DFT-PBEsol predicts that IrRu<sub>3</sub>Ge<sub>4</sub> (R3, no. 146) has a calculated band-gap energy of 0.00 eV.
DFT-PBEsol gives Co<sub>3</sub>RuNi<sub>4</sub>Si<sub>4</sub> (P-1, no. 2) an average volume per atom of 10.8 Å3/atom.
GW (G0W0 from PBEsol) predicts that Ta3NbO10 (P1) (-1.5% uniaxial strain along [100]) has a calculated E<sub>g</sub> (direct) of 4.574 eV.
PET-OMat-S (machine-learned potential) gives Na<sub>4</sub>GaI<sub>5</sub> (C2/m, no. 12) a wavenumber of the lowest-lying optical phonon at the Brillouin zone centre (negative if imaginary) of 35.65 cm⁻¹.
BEEF-vdW gives MoRh<sub>6</sub>Ga (P4/mmm, no. 123) (uniaxial [100] strain of +1.2%) a D(E) averaged from about 0.2 eV below to about 0.2 eV above E<sub>F</sub> of 0.679 states/eV per atom.
DFT-PBEsol predicts that WMo<sub>2</sub>CrC<sub>4</sub> (Amm2, no. 38) has an average volume per atom of 9.7 Å3/atom.
DFT (LDA) predicts that ordered Cd<sub>0.25</sub>Zn<sub>0.75</sub>O (Cm, no. 8) (remark: doubtful: the gap is so narrow that the bands may be inverted) has a conduction-band effective mass of 0.07 m₀.
DFT-HSE06 gives Mg2Zn3S4Se (Imm2) a unit cell dimension a of 3.921 Å, a b-axis length of 3.932 Å, a lattice constant c of 27.88 Å, a density ρ of 3.492 g/cc and an average nearest-neighbor distance ⟨d<sub>NN</sub>⟩ of 2.385 Å.
DFT-HSE06 predicts that Be<sub>3</sub>HgSe<sub>4</sub> (P-43m, no. 215) has a B<sub>0</sub> of 72 GPa.
PET-MAD-S 1.6 (machine-learned potential) gives NiAs-type niobium monosulfide (P6<sub>3</sub>/mmc, no. 194) (7.5 GPa) an average volume per atom of 15.0 Å3/atom. As measured, NbS (P63/mmc) at ambient pressure has a volume of 15.42 Å³/atom (diffraction).
DFT-PBEsol predicts that CaSbO<sub>3</sub> (R-3, no. 148) has a calculated band-gap energy of 1.51 eV.
RPA@r²SCAN gives TaNb2N3 (R32) a ΔE<sub>f</sub> of -1.24 eV/atom.
DFT-r2SCAN gives VO (vanadium monoxide) (P6<sub>3</sub>mc, no. 186) a D(E) averaged from about 0.4 eV below to about 0.4 eV above E<sub>F</sub> of 1.019 states/eV per atom.
r²SCAN-L predicts that AgZrNO (P4/mmm, no. 123) has a D(E) averaged from about 0.2 eV below to about 0.2 eV above E<sub>F</sub> of 0.242 states/eV per atom and a mean Fermi speed of 5.778 10⁵ m/s.
DFT (LDA) gives Ba<sub>3</sub>Nb<sub>2</sub>SnO<sub>9</sub> (P-3m1, no. 164) (biaxially strained by +2% in the (10-10) plane, cell otherwise fixed) a D(E) averaged from about 0.4 eV below to about 0.4 eV above E<sub>F</sub> of 0.300 states/eV per atom.
PET-MAD-S 1.6 (machine-learned potential) gives AgGaSe<sub>2</sub> (silver gallium selenide) (P3m1, no. 156) a ΔE<sub>f</sub> of -0.38 eV/atom. In the lab, AgGaSe2 (I-42d) shows a formation enthalpy of -239.4 kJ/mol (298 K, EMF).